Task: estimate the r2SCAN+rVV10 result for a nanosheet of SnSSe (No. 12) (1 layer).
Answer: ionization energy 6.5 eV

Task: estimate the PBEsol result for a (110) surface slab of thallous iodide (TlI) (about 15 Å thick, with K for the outermost Tl).
Answer: ionization energy 4.9 eV

Task: estimate the PBEsol result for InAlCTe(11-20) surface (No. 160) (3.6 Å film).
Answer: ionization energy 5.1 eV

Task: estimate the PBEsol result for GeSiCSn(11-20) surface (No. 156) (7.4 Å film).
Answer: ionization energy 4.6 eV

Task: estimate the LDA result for GeSi2C2Sn(11-20) surface (No. 156) (3.5 Å film).
Answer: ionization energy 4.9 eV

Task: estimate the HSE06 result for a sheet of Ge4H (with F for the outermost H).
Answer: ionization energy 7.5 eV

Task: estimate the LDA result for rock salt lithium hydride(110) surface (11.4 Å film).
Answer: ionization energy 4.5 eV

Q: What does PBEsol give for the (11-20) surface plane of indium aluminum antimonide InAlSb2 (No. 160) (6.8 Å film)?
A: The ionization energy is 4.8 eV.

Q: What does LDA give for a nanosheet of Sb2Se2Te (No. 160) (2 layers) (remark: doubtful)?
A: The ionization energy is 5.5 eV.

Task: estimate the HSE06 result for rock salt cesium chloride(001) surface (No. 225) (13.8 Å film).
Answer: ionization energy 6.7 eV
Experiment gives CsCl (Pm-3m) an ionisation energy of 7.71 eV (photoelectric threshold).

Task: estimate the PBE result for the (11-20) surface plane of yttrium scandium indium nitride YScInN3 (No. 156) (6.7 Å film).
Answer: ionization energy 3.8 eV

Task: estimate the HSE06@PBE result for the (10-10) surface of HfSiO4 (P63mc) (5.1 Å film).
Answer: ionization energy 8.9 eV

Q: What does HSE06@PBE give for the (001) surface plane of calcium iodide (CaI2) (No. 58) (9.1 Å film)?
A: The ionization energy is 6.9 eV.

Task: estimate the PBEsol result for anatase titania(100) surface (5.7 Å film).
Answer: ionization energy 6.9 eV
When TiO2 (anatase, I41/amd) is measured, the ionisation energy is 7.3 eV (valence band maximum relative to vacuum).

Task: estimate the r2SCAN result for a nanosheet of boron arsenide (BAs) (No. 187) (2 layers) (remark: doubtful).
Answer: ionization energy 5.2 eV

Q: What does r2SCAN+D3(BJ) give for a nanosheet of W2Se3Te (No. 12) (2 layers)?
A: The ionization energy is 5.3 eV.

Q: What does r2SCAN+D3(BJ) give for a nanosheet of diarsenic trioxide (As2O3) (No. 43) (3 layers)?
A: The ionization energy is 6.2 eV.

Q: What does optB88-vdW give for a nanosheet of Ti2Cl3Br3 (No. 8) (1 layer) (remark: doubtful)?
A: The ionization energy is 5.2 eV.

Task: estimate the LDA result for Si2CGe(11-20) surface (No. 156) (7.1 Å film).
Answer: ionization energy 4.9 eV

Q: What does PBE+D4 give for the (110) surface of B2 KCl (Pm-3m) (8.1 Å film)?
A: The ionization energy is 5.5 eV.
When KCl (Fm-3m) is measured, the ionisation energy is 8.6 eV (slow-electron absorption).

Task: estimate the WC result for the (110) surface of zinc-blende SnC (F-43m) (3.6 Å film, hydrogen-capped).
Answer: ionization energy 5.0 eV

Q: What does WC give for Mg2SnSiN4(100) surface (No. 82) (4.7 Å film)?
A: The ionization energy is 4.3 eV.

Q: What does revPBE give for the (110) surface of 3C-SiC (F-43m) (4.6 Å film, hydrogen-capped)?
A: The ionization energy is 5.2 eV.

Task: estimate the LDA result for θ-aluminium oxide(100) surface (No. 12) (17.0 Å film).
Answer: ionization energy 7.1 eV

Q: What does HSE06 give for P substituting for Se (site 3 of 3) in a sheet of W2MoS3Se3 (11.1% P)?
A: The ionization energy is 5.8 eV.

Task: estimate the PBE+D3(BJ) result for a sheet of ZrSSe (R3m) (3 layers) (remark: doubtful).
Answer: ionization energy 6.3 eV

Q: What does WC give for the (010) surface plane of indium gallium phosphide InGa2P3 (No. 44) (17.7 Å film)?
A: The ionization energy is 5.3 eV.

Task: estimate the PBE result for the (110) surface of zinc-blende BP (F-43m) (8.0 Å film).
Answer: ionization energy 5.7 eV

Q: What does PBE give for chalcopyrite-type copper indium telluride(110) surface (8.7 Å film)?
A: The ionization energy is 4.6 eV.

Q: What does PBE+D3(BJ) give for a nanosheet of tin platinum selenide SnPt2Se6 (No. 12) (1 layer)?
A: The ionization energy is 5.4 eV.

Task: estimate the PBEsol+D3(BJ) result for HP3-silicon disulfide(110) surface (8.0 Å film).
Answer: ionization energy 6.8 eV

Q: What does PBE give for a (11-20) film of MgSiAs2 (about 10 Å thick (on the ordered crystal's own axes), with P for the outermost As)?
A: The ionization energy is 4.7 eV.